formula; space group; case; measured; functional; result
HfMn2Zn3; #123; constrained to the HfTi2Zn3 lattice; -; DFT-r2SCAN; "average nearest-neighbour interatomic distance 2.714 Å; average Mn-site bond length (14 nearest neighbors) 2.889 Å"
TiCo7; #187; ε_biax = -1.5% in the (0001) plane; -; SevenNet-0 (machine-learned potential); atomic volume 11.0 Å³ per atom
SnO2; #164; -; -; rev-vdW-DF2; lowest ω_opt(Γ) (< 0 if imaginary) 391.6 cm^-1
Ge2Sn3ZnO6; #99; at a pressure of 0.5 GPa; -; r2SCAN+rVV10; hole conductivity effective mass (directional harmonic mean) 1.259 m_0
C31H19N3; #9; at a pressure of 1.5 GPa; C31H19N3 (Cc) at ambient pressure: volume 10.31 Å³/atom (102 K, diffraction); rVV10; atomic volume 9.1 Å³ per atom
Mo3Au; #223; -; -; PET-OMat-S (machine-learned potential); bulk elastic modulus 232 GPa
LuScRh2Te2; #115; -; -; DFT-r2SCAN; hole conductivity effective mass (directional harmonic mean) 0.141 m_0
Ta5Mn4Ni; #123; at a pressure of 12 GPa; -; DFT-PBEsol; atomic volume 13.3 Å³ per atom